First-principles data

Within DFT-PBEsol, a neutral hydrogen interstitial in wurtzite aluminum phosphide (calculated in a cell of 36 atoms) is found to have a maximum change in position of a host atom of 0.562 Å.
Within DFT-PBEsol, monoclinic Al₂NiCo [No. 4] is found to have an average volume per atom of 11.9 A^3/atom.
A 2D slab of trigonal Sn₃NbS₈ [No. 164] (1-layer) was studied in PBE+D3(BJ), where its energy of cleavage equals 0.36 J/m².
Within DFT-r2SCAN, TiZrNTe2 [R3m] (remark: doubtful: it includes the strain energy of another functional's geometry) is found to have a ΔH_f of -1.12 eV atom⁻¹.
Within DFT-PBEsol, tetragonal Na₃Cl₂Br [No. 139] is found to have a ΔH_f of -1.77 eV atom⁻¹.
The (10-11) face of trigonal Zn₂CaSb₂ [No. 164] (t_film = 6.9 Å) was studied in SevenNet-l3i5 (machine-learned potential), where its surface energy equals 0.26 J/m².
Within PW91, rhombohedral Al₂GaYO₆ [No. 155] (remark: doubtful: it includes the strain energy of another functional's geometry) is found to have a ΔH_mix relative to YAlO₃ (R-3c) and GaAlO₃ (R-3c) of 68.17 meV atom⁻¹.
Niobium on the molybdenum site (site 1 of 2) in hexagonal molybdenum mononitride [No. 194] (sublattice concentration 1/16) was studied in r²SCAN+SOC (remark: doubtful: it includes the strain energy of another functional's geometry), where its substitution energy equals -1.84 eV.
A 2D slab of portlandite CaH₂O₂ (3-layer-thick film) was studied in vdW-DF-cx, where its computed energy band gap equals 4.07 eV.
Within DFT (LDA), a neutral O vacancy (site 3 of 8) in SnGeSi6O16 [C2] (24-atom cell, from the pure elements) (remark: doubtful: it includes the strain energy of another functional's geometry) is found to have a formation energy of 4.19 eV.
orthorhombic Ca₂Sr₂SiGe [No. 31] was studied in DFT-PBEsol, where its computed minimum direct band gap equals 0.392 eV.
The (11-20) face of trigonal NbTiZrN₃ [No. 156] (t_film = 4.6 Å) was studied in DFT-r2SCAN, where its D(E) averaged from about 0.2 eV below to about 0.2 eV above E_F equals 0.593 states/eV per atom.
The (110) face of cubic PdZnMg₂ [No. 225] (t_film = 9.1 Å) was studied in DFT-r2SCAN (remark: doubtful: it includes the strain energy of another functional's geometry), where its surface energy equals 1.03 J/m².
Within DFT-PBEsol, the (001) surface of NbPSe [Immm] (18.6 Å film) is found to have a mean nearest-neighbour (NN) spacing of 2.506 Å, a slab thickness d between the centres of the outermost atoms of 17.35 Å and a minimum interatomic distance of 2.273 Å.
Indium on the silicon site in L21 FeCo₂Si (sublattice concentration 1/8) was studied in DFT-PBE, where its total magnetization of the cell equals 43.55 μB and its highest spin moment of any atom equals 2.826 μB.
Within DFT-PBE, the (010) face of orthorhombic MoWNbC₃ [No. 38] (t_film = 5.9 Å) is found to have a surface energy of 3.05 J/m².
Within r²SCAN+D4, the (0001) face of hexagonal Al₃Lu [No. 194] (t_film = 9.2 Å) is found to have a D(E) averaged from about 0.2 eV below to about 0.2 eV above E_F of 0.572 states/eV per atom.
The (101) surface of Hf2Ge [I4/mcm] (8.2 Å film) was studied in MACE-MPA-0 (machine-learned potential), where its surface energy equals 1.83 J/m².
Cd6Zn3HgSe2Te8 [C2] was studied in DFT-r2SCAN, where its average volume per atom equals 31.9 A^3/atom.
Experiment gives HfC (Fm-3m) a work function of 4.63 eV. The (110) face of rock-salt hafnium carbide [No. 225] (t_film = 4.9 Å) was studied in DFT-PBE, where its work function equals 3.66 eV.
monoclinic Bi₃SbTe₆ [No. 8] was studied in rVV10, where its average volume per atom equals 35.7 A^3/atom.
tetragonal GaLi₂PTe [No. 123] was studied in DFT-PBE, where its lattice constant a equals 3.622 Å and its lattice constant c equals 7.802 Å.
In experiments on ZnO (wurtzite, P63mc), the formation enthalpy is -350 kJ/mol (300 K). Within TPSS, B3 zinc oxide (remark: doubtful: it includes the strain energy of another functional's geometry) is found to have a ΔH_f of -1.42 eV atom⁻¹.
orthorhombic Zn₄CdMgO₆ [No. 25] was studied in DFT-PBEsol, where its lattice constant a equals 3.274 Å, its b-axis length equals 9.909 Å and its lattice constant c equals 4.616 Å.
Within DFT-PBE, oxygen on the nitrogen site in tetragonal Hf₂CN [No. 123] (sublattice concentration 1/8) is found to have a lattice constant a of 3.250 Å, a lattice constant c of 4.586 Å, a mean dopant-site bond length (CN = 6) of 2.368 Å and a change in cell volume per atom of 0.124 %.
Within DFT-PBEsol, neutral nitrogen on the phosphorus site (site 2 of 2) in trigonal In₃NPAs [No. 156] (36 atoms per supercell, pure elements as reference) (remark: doubtful: it includes the strain energy of another functional's geometry) is found to have a formation energy of 0.88 eV.
Ru4CuAg3 [R-3m] was studied in DFT-PBEsol, where its theoretical density equals 11.50 g/cm^3, its mean nearest-neighbour (NN) spacing equals 2.683 Å, its lattice constant a equals 5.366 Å, its lattice constant c equals 13.75 Å, its average distance from Cu to its 12 nearest neighbors equals 2.724 Å and its average distance from Ag to its 12 nearest neighbors equals 2.724 Å.
Within DFT-PBE, the (100) face of tetragonal tantalum tetratelluride [No. 124] (t_film = 6.6 Å) is found to have a surface energy of 0.10 J/m².
Within DFT-PBEsol, the (010) face of orthorhombic calcium plumbate [No. 55] (t_film = 4.9 Å) is found to have an IP of 5.07 eV.
Within DFT-PBEsol, the (010) surface of Fe3Ni [Cmmm] (3.9 Å film) is found to have a computed energy band gap of 0.00 eV.
Within DFT-PBE, monoclinic Sn₃Ge₆Se₄S₂Te₃ [No. 8] is found to have a theoretical density of 5.442 g/cm^3, a mean nearest-neighbour (NN) spacing of 2.723 Å, a lattice constant a of 7.141 Å, a b-axis length of 12.35 Å, a lattice constant c of 10.76 Å and a lattice parameter β (conventional cell) of 90.05 deg.
monoclinic InAlSc₆Y₂N₁₀ [No. 6] was studied in DFT-PBEsol, where its harmonic mean of the directional hole effective masses equals 0.692 mₑ and its ΔH_mix relative to YSc₃InN₅ (R3m) and YSc₃AlN₅ (R3m) equals 9.987 meV atom⁻¹.